{"compound": "Zn2SiO4", "space_group": "I-42d", "system": "biaxially strained by -0.75% in the (001) plane", "method": "HSE06@PBE", "theoretical lowest direct bandgap [eV]": 4.773, "lab value": "unstrained Zn2SiO4 (willemite, R-3): band gap 5.4 eV"}
{"compound": "Ge2SnTiO6", "space_group": "P4/mmm", "method": "GGA-PBE", "conduction-band effective mass [m_0]": 0.29}
{"compound": "GaAlNP", "space_group": "P3m1", "system": "+0.8% biaxial strain in the (0001) plane", "method": "SevenNet-l3i5 (machine-learned potential)", "atomic volume [Å^3/atom]": 15.6}
{"compound": "GeSb2S4", "space_group": "R3m", "system": "-1% uniaxial strain along [0001]", "method": "DFT-LDA", "remark": "doubtful: the gap is so narrow that the bands may be inverted", "conduction-band effective mass [m_0]": 0.14}
{"compound": "TaWSSe3", "space_group": "P3m1", "system": "-2.4% biaxial strain in the (11-20) plane", "method": "rVV10", "atomic volume [Å^3/atom]": 20.5}
{"compound": "rutile TiO2", "space_group": "P42/mnm", "method": "GGA-PBEsol", "static εr": 449.8, "lab value": "static permittivity 114 (rutile)"}
{"compound": "Ge3Si5", "space_group": "Pmm2", "system": "biaxially strained by +3% in the (001) plane", "method": "AM05", "atomic volume [Å^3/atom]": 21.9}
{"compound": "MgMn7O8", "space_group": "Cm", "method": "PBE+U", "a [angstrom]": 11.72, "cell parameter along the b axis [angstrom]": 6.889, "unit-cell edge length c [angstrom]": 5.433, "β (conventional cell) [deg]": 90.20}
{"compound": "LiSbBr4", "system": "two-dimensional crystal", "method": "DFT-LDA", "conduction-band effective mass [m_0]": 0.36}
{"compound": "TiCrO4", "space_group": "Pmn21", "method": "PW91", "near-Fermi-level density of states (DOS, window half-width ≈ 0.4 eV) [states/eV per atom]": 0.200, "spin polarization near EF [%]": 99.44, "maximum local spin moment [μ_B]": 1.994}
{"compound": "YSc3InN5", "space_group": "R3m", "method": "PET-OMat-S (machine-learned potential)", "formation energy [eV atom⁻¹]": -1.45}
{"compound": "cubic LaAlO3", "system": "-1.5% uniaxial strain parallel to [111]", "method": "GW (G0W0 from PBE)", "theoretical lowest direct bandgap [eV]": 4.870, "lab value": "unstrained LaAlO3 (perovskite, R-3c): band gap 5.6 eV"}
{"compound": "TaNbV2N4", "space_group": "Pmm2", "system": "biaxially strained by +2% in the (001) plane", "method": "PET-OMat-S (machine-learned potential)", "atomic volume [Å^3/atom]": 10.2}
{"compound": "Zn2SSe", "space_group": "P63mc", "system": "biaxially strained by +3% in the (0001) plane", "method": "PET-OMat-S (machine-learned potential)", "remark": "without LO-TO splitting", "top zone-centre optical mode [cm^-1]": 309}
{"compound": "LaY", "space_group": "R-3m", "method": "r²SCAN", "near-Fermi-level density of states (DOS, window half-width ≈ 0.2 eV) [states/eV per atom]": 1.137, "average electron speed at the Fermi level [10⁵ m/s]": 3.677}
{"compound": "CrMoRu6", "space_group": "Pmm2", "method": "PET-OMat-S (machine-learned potential)", "bulk modulus B0 [GPa]": 273}
{"compound": "BaSrNb2O6", "space_group": "Fm-3m", "method": "GGA-PBE", "formation energy [eV atom⁻¹]": -2.87}
{"compound": "double perovskite Cs2NaYBr6", "method": "r²SCAN", "atomic volume [Å^3/atom]": 36.5, "lab value": "volume 36.12 Å³/atom (diffraction)"}
{"compound": "ZrSiO4", "space_group": "I41/amd", "system": "biaxially strained by -1.5% in the (100) plane", "method": "GGA-PBE", "mh* (harmonic average over directions) [m_0]": 2.258, "E_strained − E_unstrained [meV/atom]": 8.266, "avg. in-plane stress (+ = tension) [GPa]": -7.991}
{"compound": "NbSe2", "system": "two-dimensional crystal", "method": "RPBE", "near-Fermi-level density of states (DOS, window half-width ≈ 0.2 eV) [states/eV per atom]": 0.928}
{"compound": "Ga5AlP2As4", "space_group": "R3", "method": "GGA-PBEsol", "theoretical E_gap [eV]": 0.82}
{"compound": "Cd3Y2In3", "space_group": "P-6m2", "system": "lattice fixed to that of Mg3Y2In3", "method": "GGA-PBEsol", "average nearest-neighbor distance [angstrom]": 3.005, "avg. 1NN shell distance (Cd site) [angstrom]": 3.264}
{"compound": "Li2ZnCdP2", "space_group": "P-4m2", "method": "CHGNet 0.3.0 (machine-learned potential)", "atomic volume [Å^3/atom]": 17.5}
{"compound": "Sn5Si3C4", "space_group": "Pm", "method": "PET-OMat-S (machine-learned potential)", "remark": "without LO-TO splitting", "top zone-centre optical mode [cm^-1]": 869}
{"compound": "Ru2GeSi", "space_group": "P21", "method": "GGA-PBE", "remark": "doubtful: the gap is so narrow that the bands may be crossed or inverted", "theoretical E_gap [eV]": 0.13, "lab value": "RuSi0.5Ge0.5 (alloy, P213): band gap 0.2 eV (electrical transport)"}
{"compound": "SnO", "system": "sheet, on the lattice of PbO", "method": "r²SCAN", "conduction-band effective mass [m_0]": 0.51}
{"compound": "YGe2SbTe5", "space_group": "P3m1", "method": "rev-vdW-DF2", "theoretical E_gap [eV]": 0.50}
{"compound": "AlN", "system": "sheet, +1.6% biaxial strain in its plane", "method": "rev-vdW-DF2", "E_strained − E_unstrained [meV/atom]": 13.40, "mean in-plane 2D stress (positive = tensile) [N/m]": 3.089}
{"compound": "Na3ZnCl5", "space_group": "I4/mcm", "method": "PET-OMat-S (machine-learned potential)", "atomic volume [Å^3/atom]": 24.3}
{"compound": "SnSi2Ge3", "space_group": "I-4m2", "method": "r²SCAN", "minimum optical phonon frequency ω_min at the Γ point (imaginary modes negative) [cm^-1]": 69.71}
{"compound": "Cd4P2Se", "space_group": "P-6m2", "method": "DFT-LDA", "atomic volume [Å^3/atom]": 26.5}
{"compound": "Y3Sc2AlN6", "space_group": "P3m1", "method": "PET-OMAD-S (machine-learned potential)", "minimum optical phonon frequency ω_min at the Γ point (imaginary modes negative) [cm^-1]": 86.49}